Computed values

spinel ZnSc2O4 by PBE → mean atomic volume 12.2 Å³ per atom
tetragonal lithium thiophosphate [I-42m], under 5 GPa by r²SCAN → mean atomic volume 17.5 Å³ per atom
trigonal CdZnO2 [P3m1], [0001]–[1-100] shear strain: +1.5% by PBE0 (remark: doubtful: it includes the strain energy of another functional's geometry) → E_strain 0.251 meV per atom
zirconium nitride bromide, atomically thin sheet, under an in-plane biaxial strain of +1% by LDA → ionisation energy 6.66 eV
tetragonal Ca2RuSnO6 [P4/mmm] by MACE-MPA-0 (machine-learned potential) → lowest ω_opt(Γ) (< 0 if imaginary) -148.7 cm^-1
monoclinic SiGe [Cm], [001]–[010] shear strain: +1.5% by PBEsol → E_strain 0.649 meV per atom, τ 0.636 GPa
rhombohedral Pb3ZnTe4 [R-3m] by GFN1-xTB (tight binding) → lowest ω_opt(Γ) (< 0 if imaginary) 53.90 cm^-1
HfO2 [P42/nmc], +3% uniaxial strain along [100] by HSE06@PBE → calculated min. direct gap 6.382 eV [observed: unstrained HfO2 (phase not stated): smallest direct gap 5.9 eV]
trigonal MgCdPI [P3m1] by PBEsol+D3(BJ) → compression modulus 33 GPa
A7 antimony, (11-20) biaxial strain, ε = +1.5% by PBE (remark: doubtful) → E_strain 2.699 meV per atom
HfZr3CN3 [Amm2], -3.6% uniaxial strain along [001], other dimensions held by AM05 → electronic DOS in a window of about ±0.2 eV centered on the Fermi energy 0.250 states/eV per atom
fluorite-type CoSi2 [Fm-3m] by r²SCAN → mean atomic volume 12.5 Å³ per atom [observed: volume 12.87 Å³/atom (diffraction)]
ilmenite-type MnNiO3 [R-3] by PBEsol → largest atomic spin magnetic moment 2.449 μ_B [observed: ordered moment 2.2 μB (for Mn, neutron diffraction)]
orthorhombic PdCo2F6 [Cmce] by r²SCAN → magnetic moment per atom 0.00 μ_B/atom
PdHf2 [Fm-3m] by r²SCAN → lowest ω_opt(Γ) (< 0 if imaginary) 135.2 cm^-1
orthorhombic HfZr3S8 [Pmm2] by PBE → crystallographic density D_x 4.732 g/cm3, average distance from each atom to its closest neighbor 2.545 angstrom, lattice parameter a 4.408 angstrom, b lattice parameter 8.805 angstrom, cell parameter along the c axis 6.407 angstrom, S-site bond length averaged over the 2 nearest neighbours 2.549 angstrom